DFT results

At the LDA level, SnGeSeTe in #160 shows an elastic constant C44 of 38.98 GPa, a Poisson's ratio (Voigt–Reuss–Hill average) of 0.230, a longitudinal wave speed c_L in a polycrystal of 3.672 km/s, a S-wave velocity of the polycrystalline material of 2.175 km/s and a Debye temperature from elastic wave velocities of 242.3 K.

According to r²SCAN, In3Sc2AlN6 in #157 (constrained to the In3AlGa2N6 lattice) has a calculated smallest direct gap of 2.107 eV.

According to PBEsol, RuCo7 in P4/mmm has a magnetic moment of 1.16 μ_B/atom.

At the PBEsol level, ordered In0.5Al0.5N in #156 (constrained to the GaAlN2 lattice) shows a calculated smallest direct gap of 1.486 eV. When In0.5Al0.5N (alloy, wurtzite, P63mc) is measured, the optical gap is 2.56 eV (film, sputtered on sapphire, degenerate n-type 10^20-10^21 cm-3, Burstein-Moss shifted).

According to r²SCAN, ordered Sc0.5Al0.5N in #156 has an average volume per atom of 12.4 Å³ per atom.

According to PBE, CaZnO2 in #115 has a bulk modulus of 95 GPa.

According to PBEsol, Li2CaSrH6 in P4/mmm has a calculated density of 2.482 g/cm^3, an average nearest-neighbour interatomic distance of 1.969 Å, a unit-cell parameter a of 3.667 Å, a lattice parameter c of 7.344 Å and a Ca-site bond length averaged over the 12 nearest neighbours of 2.561 Å.

At the GFN1-xTB (tight binding) level, Ga2Al2AsP3 in #42 (+2% [010] uniaxial strain) shows an elastic strain energy of 2.420 meV atom⁻¹ and a longitudinal stress in uniaxial tension (+) or compression (−) of 1.740 GPa.

At the r²SCAN+rVV10 level, indium sulfide in #166 (+0.75% (0001) biaxial strain) shows an average volume per atom of 22.6 Å³ per atom. Experiment gives unstrained In2S3 (R-3c) a volume of 21.83 Å³/atom (diffraction).

According to HSE06@PBE, Mg2SiGeO6 in Cm has a calculated smallest direct gap of 4.964 eV.

At the MACE-MPA-0 (machine-learned potential) level, La2ScAlO6 in #87 shows a lowest q = 0 optical phonon frequency ν_opt (minus sign if imaginary) of -121.0 1/cm.

According to r²SCAN, TaOsHgZn in #99 (pressure: 8 GPa) has a DOS near E_F (about ±0.2 eV) of 0.428 states/eV per atom and a Fermi velocity averaged over the Fermi surface of 4.953 10⁵ m/s.

At the PBEsol+D3(BJ)+SOC level, a sheet of indium monotelluride shows a conduction band minimum below the vacuum level of 3.77 eV.

At the PBEsol level, InAl2P2As in #156 shows a calculated smallest direct gap of 1.601 eV.

According to BLYP, BaHfSi3O9 in #188 (+0.8% (0001) biaxial strain) has an orientationally averaged effective hole mass (harmonic average) of 2.774 m_e.

At the r²SCAN level, GeHf2O6 in #21 shows an average volume per atom of 21.7 Å³ per atom.